First-principles data

[PET-OMat-S+D3(BJ) (machine-learned potential)] N2S3O2 (C2/c), at 6 GPa: atomic volume = 13.0 Å³/atom
[PET-OMAD-S (machine-learned potential)] YTiGe (P4/nmm): atomic volume = 20.3 Å³/atom; vs observed: volume 20.85 Å³/atom (diffraction)
[DFT (PBEsol)] LaPt₃Al₂ (P6/mmm): atomic volume = 17.9 Å³/atom
[HSE06 hybrid DFT] Hf2V3Cr (R-3m): atomic volume = 15.7 Å³/atom
[SevenNet-0 (machine-learned potential)] CuCd₂InSe₄ (Cm), +2% isotropic strain within the (010) plane: atomic volume = 28.2 Å³/atom
[HSE06 hybrid DFT] B₂NP (R3m): atomic volume = 8.6 Å³/atom
[DFT-LDA] HfTiGe₂O₈ (I4̄), 2 GPa: atomic volume = 9.5 Å³/atom
[r2SCAN meta-GGA] Ga₄AlSb₄As (Imm2): atomic volume = 27.7 Å³/atom